First-principles data

PBEsol predicts that orthorhombic Ta2O5 (ditantalum pentoxide) (Pmm2) (remark: doubtful: it includes the strain energy of another functional's geometry) has a formation energy of -2.98 eV per atom. Experimentally, Ta2O5 (phase not stated) has a formation enthalpy of -488.8 kcal/mol (298 K, combustion calorimetry).
LDA predicts that a sheet of AlSe has a formation energy of -0.66 eV per atom.
PET-OMat-S (machine-learned potential) predicts that ZrTiMo2Si4 (Pmm2) (remark: without LO-TO splitting) has a highest zone-center phonon frequency of 391 cm⁻¹.
PET-MAD-S 1.6 (machine-learned potential) gives trigonal Zn4Mg2S3Se3 (P3m1) (remark: without LO-TO splitting) a highest zone-center phonon frequency of 389 cm⁻¹.
r2SCAN+rVV10 gives monoclinic SnTiS4 (P2/m) a lowest optical phonon at the zone centre (negative if imaginary) of -96.98 cm⁻¹.
LDA predicts that Mn2CuAl (Pmmm) (+2.25% shear strain between [010] and [100]) has a net magnetic moment of 1.10 μB per atom.
LDA gives tetragonal AlRuBi2O6 (P4/mmm) (remark: doubtful: it includes the strain energy of another functional's geometry) a formation energy of -1.69 eV per atom.
SevenNet-l3i5 (machine-learned potential) gives orthorhombic MoZr2HfN4 (Pmm2) a lowest optical phonon at the zone centre (negative if imaginary) of 45.56 cm⁻¹.
rev-vdW-DF2 predicts that a 2D form of InSbSe3 (remark: doubtful) has an electron affinity of 4.78 eV.
PET-MAD-S 1.6 (machine-learned potential) predicts that tetragonal TlHF2 (P4/mmm) has a shear modulus (Hill average) of 22.09 GPa, a Young's modulus (Hill average) of 59.67 GPa, an elastic constant C11 of 194.6 GPa, an elastic constant C12 of 15.25 GPa, an elastic constant C13 of 19.23 GPa and an elastic constant C33 of 117.2 GPa.
RPBE gives ZrVC2 (C2/m) (+1.6% uniaxial strain along [100], other dimensions held) a calculated band gap of 0.00 eV.
r2SCAN gives cubic lanthanum iron oxide (Pm-3m) (remark: doubtful) a net magnetic moment of 0.85 μB per atom. Measurements on LaFeO3 (orthorhombic perovskite, Pnma) find a saturation moment per atom of 0.0088 μB (single crystal, in a saturating field, weak ferromagnetic moment of canted antiferromagnet).
r2SCAN predicts that trigonal In6PAs5 (P3m1) (ε_biax = -2.4% in the (0001) plane) has a volume of 27.1 Å³ per atom.
PET-MAD-S 1.6 (machine-learned potential) gives Rb2K2Se3S3 (Cm) a bulk modulus of 16 GPa.
r2SCAN gives tetragonal Sn2Pb2Se3S (I4/mmm) (under 1.5 GPa) a lattice constant a of 5.998 Å, a lattice constant c of 12.02 Å, a density of 7.074 g/cm³, a mean distance to the nearest neighbour of 2.972 Å, a shortest distance from S to its first shell of neighbours of 2.925 Å and a longest distance from S to its first shell of neighbours of 2.999 Å.
HSE06@PBE predicts that tetragonal CSiO4 (I41md) (+2.4% strain along [110], no Poisson relaxation) has a calculated smallest direct gap of 6.741 eV.
MACE-MPA-0 (machine-learned potential) predicts that SrPbHf2O6 (P4/nbm) has a formation energy of -3.14 eV per atom.
PBE0@PBE gives a 2D form of Ga2SeS (remark: doubtful) an electron affinity of 3.44 eV.
PBEsol gives rock-salt titanium(III) nitride (Fm-3m) (ε_biax = +3% in the (110) plane) a density of states within about 0.2 eV of the Fermi level of 0.428 states/eV per atom, a mean Fermi velocity of 6.880 10⁵ m/s, an energy relative to the unstrained cell of 30.14 meV/atom and a mean in-plane stress, positive in tension of 16.57 GPa.
HSE06@PBE predicts that a sheet of ZnHgBr4 (+2.4% biaxial strain in its plane) has an electron affinity of 4.41 eV.
GW (G₀W₀@PBE) gives GeSi7 (Pmm2) a calculated smallest direct gap of 1.168 eV.
LDA (VWN) predicts that orthorhombic MoW (Cmmm) ((100) plane strained biaxially by -3%, remaining dimensions unchanged) has a density of states within about 0.2 eV of the Fermi level of 0.530 states/eV per atom.
PBEsol predicts that Li2InAl (Fm-3m) has a formation energy of -0.19 eV per atom.
revPBE gives tetragonal Al2InGaN4 (P4/mmm) (under 8 GPa) a calculated smallest direct gap of 2.730 eV.
MACE-MPA-0 (machine-learned potential) predicts that Au2O3 (Fdd2) has a volume of 14.1 Å³ per atom. Measurements on it find a volume of 12.95 Å³/atom (diffraction).
LDA gives trigonal tellurium (P3221) (-4.5% strain along [1-100], no Poisson relaxation) (remark: without LO-TO splitting) a highest zone-center phonon frequency of 128 cm⁻¹. In the lab, unstrained Te (crystalline tellurium, P3121) shows a highest zone-centre phonon of 142 cm⁻¹ (Raman scattering).
rev-vdW-DF2 predicts that TiMo2ReS8 (P-6m2) has a volume of 18.1 Å³ per atom.
PBEsol predicts that zinc-blende ZnS (F-43m) (+3% biaxial strain in the (001) plane) has a calculated band gap of 1.83 eV. Experiment gives unstrained ZnS (zincblende, F-43m) a band gap of 3.8 eV (direct).
PBE predicts that orthorhombic Ni3Pt4Fe3Mn2 (Amm2) (-3% axial strain in the [001] direction) has a calculated band gap of 0.00 eV.
r2SCAN predicts that hexagonal YP2 (P6/mmm) has a volume of 18.7 Å³ per atom.
PBE predicts that orthorhombic MoWN2 (Pmm2) (ε_biax = +2% in the (010) plane) has a lattice constant a of 2.929 Å, a lattice constant b of 2.844 Å, a lattice constant c of 5.080 Å, a density of 12.08 g/cm³, a mean distance to the nearest neighbour of 2.190 Å and a shortest distance from Mo to its first shell of neighbours of 2.207 Å.
PBEsol gives AgAu2 (Immm) (-1.5% biaxial strain in the (001) plane) a density of states within about 0.2 eV of the Fermi level of 0.266 states/eV per atom, a mean Fermi velocity of 12.09 10⁵ m/s, an energy relative to the unstrained cell of 4.911 meV/atom and a mean in-plane stress, positive in tension of -2.900 GPa.